{"compound": "Cs2LiTlCl6", "space_group": "Fm-3m, cubic", "system": "+0.5% biaxial strain in the (001) plane", "method": "SevenNet-l3i5 (machine-learned potential)", "volume [Å³/atom]": 30}
{"compound": "Mo3Ag", "space_group": "Pm-3n, cubic", "method": "WC", "volume [Å³/atom]": 16}
{"compound": "Al2SSe2", "space_group": "Cc", "method": "DFT (PBEsol)", "volume [Å³/atom]": 24}
{"compound": "Ta5Cr", "space_group": "P4/mmm", "method": "hybrid DFT (HSE06)", "volume [Å³/atom]": 17}
{"compound": "Ag5Al", "space_group": "P4/mmm, tetragonal", "system": "+1.5% uniaxial strain along [100]", "method": "EAM (force field)", "volume [Å³/atom]": 17}
{"compound": "Cd5MgS4Te2", "space_group": "P3m1, trigonal", "method": "DFT (PBEsol)", "volume [Å³/atom]": 27}
{"compound": "ordered GaSe0.5S0.5", "space_group": "P2/m, monoclinic", "method": "DFT (PBEsol)", "remark": "doubtful: it relaxed to a cell whose proportions differ from the given one's by over 8%", "volume [Å³/atom]": 24}
{"compound": "Na3Cu2AuC6", "space_group": "C2/m, monoclinic", "method": "B3LYP", "volume [Å³/atom]": 19}
{"compound": "In3AlPNSb2", "space_group": "Pm, monoclinic", "method": "hybrid DFT (HSE06)", "volume [Å³/atom]": 25}
{"compound": "NbSnS2Se2", "space_group": "P-3m1, trigonal", "method": "rVV10", "volume [Å³/atom]": 23}
{"compound": "RbLaS2", "space_group": "R-3m, rhombohedral", "observed": "volume 30.54 Å³/atom (293 K, diffraction)", "method": "PET-OMAD-S (machine-learned potential)", "volume [Å³/atom]": 30}
{"compound": "TaP (tantalum phosphide)", "space_group": "I41md, tetragonal", "system": "-0.8% uniaxial strain along [110]", "method": "WC", "volume [Å³/atom]": 16}
{"compound": "SiO2 (silica)", "space_group": "I-42d, tetragonal", "observed": "SiO2 (P3221): volume 12.58 Å³/atom (298 K, diffraction)", "method": "SCAN+rVV10", "volume [Å³/atom]": 15}
{"compound": "TaAgAl", "space_group": "Imma, orthorhombic", "method": "DFT (r2SCAN)", "volume [Å³/atom]": 16}
{"compound": "PbSnTeSe", "space_group": "P21/m, monoclinic", "method": "rVV10", "volume [Å³/atom]": 32}
{"compound": "Be5Sc", "space_group": "P6/mmm", "method": "hybrid DFT (HSE06)", "volume [Å³/atom]": 10}
{"compound": "NiCuP2", "space_group": "P-3m1", "method": "PET-OMat-S (machine-learned potential)", "volume [Å³/atom]": 14}
{"compound": "rock-salt CdS", "space_group": "Fm-3m", "system": "+1% biaxial strain in the (110) plane", "observed": "unstrained CdS (F-43m): volume 24.81 Å³/atom (diffraction)", "method": "MACE-MPA-0 (machine-learned potential)", "volume [Å³/atom]": 21}
{"compound": "BaMg2P2", "space_group": "P-3m1", "method": "DFT (r2SCAN)", "volume [Å³/atom]": 25}
{"compound": "hexagonal Mn3Ge", "system": "-1.2% biaxial strain in the (11-20) plane", "method": "DFT (PBEsol)", "volume [Å³/atom]": 11}
{"compound": "ordered Hg0.6Zn0.4Te", "space_group": "I-4m2, tetragonal", "system": "+2.4% uniaxial strain along [001]", "method": "Stillinger-Weber (force field)", "volume [Å³/atom]": 32}
{"compound": "ordered Sn0.1Si0.4Ge0.5", "space_group": "R3m, rhombohedral", "method": "DFT (PBEsol)", "volume [Å³/atom]": 23}
{"compound": "AgCuCdGeS4", "space_group": "I-4, tetragonal", "method": "SOGGA", "volume [Å³/atom]": 20}
{"compound": "Pb2BiI", "space_group": "R-3m, rhombohedral", "method": "DFT (r2SCAN)", "volume [Å³/atom]": 38}
{"compound": "ordered PbS0.75Se0.25", "space_group": "Pmmm, orthorhombic", "method": "MS-PBEl", "volume [Å³/atom]": 28}
{"compound": "BeGa2Te3Se", "space_group": "P1, triclinic", "method": "PET-OMAD-S (machine-learned potential)", "volume [Å³/atom]": 26}
{"compound": "TiMoCu", "space_group": "P4/nmm, tetragonal", "method": "PET-OMat-S (machine-learned potential)", "volume [Å³/atom]": 15}
{"compound": "InGa2B2As5", "space_group": "R3m, rhombohedral", "method": "DFT (r2SCAN)", "volume [Å³/atom]": 20}
{"compound": "Y2AsBi", "space_group": "P4/nmm, tetragonal", "method": "DFT (PBEsol)", "volume [Å³/atom]": 31}
{"compound": "TaPd2", "space_group": "Immm", "system": "+1.2% biaxial strain in the (001) plane", "observed": "unstrained TaPd2 (Immm): volume 15.36 Å³/atom (diffraction)", "method": "DFT (LDA)", "volume [Å³/atom]": 15}
{"compound": "ZrTaNiSi3", "space_group": "Amm2, orthorhombic", "method": "DFT (LDA)", "volume [Å³/atom]": 15}
{"compound": "Pd5Au", "space_group": "P4/mmm, tetragonal", "method": "optB88-vdW", "volume [Å³/atom]": 16}